Task: estimate the r²SCAN+rVV10 result for LuIrSi (Pnma).
Answer: ΔHf -1.19 eV atom⁻¹

Q: What does r2SCAN meta-GGA give for tetragonal TlNi2Se2 (I4/mmm)?
A: The net magnetization is 0.00 μB/atom.

Q: What does r²SCAN+rVV10 give for Na3LuF6 (Cm)?
A: The volume per atom is 12.7 Å3/atom.

Q: What does r2SCAN meta-GGA give for InAlSe2S (R3m)?
A: The net magnetization is 0.00 μB/atom.

Task: estimate the r2SCAN meta-GGA result for Sr4NiAu (P21/c).
Answer: ΔHf -0.27 eV atom⁻¹

Q: What does r2SCAN meta-GGA give for monoclinic KN3 (C2/m)?
A: The volume per atom is 20.3 Å3/atom.
In experiments on KN3 (I4/mcm), the volume is 16.62 Å³/atom (diffraction).

Q: What does r2SCAN meta-GGA give for LaMgNi3Cu (R3m)?
A: The mass density is 7.40 g/cm³, the energy above the lowest-energy combination of other phases is -6 meV atom⁻¹, the cohesive energy is 4.15 eV atom⁻¹ and the density of states at the Fermi level is 0.28 per eV per atom.

Q: What does r2SCAN meta-GGA give for SrCa3Pd (Aem2)?
A: The spectrally averaged (700–1350 nm) volume-normalised absorption of a small nanosphere in water is 5.1 μm² per μm³ and the spectrally averaged (400–700 nm) volume-normalised absorption of a small nanosphere in water is 57.6 μm² per μm³.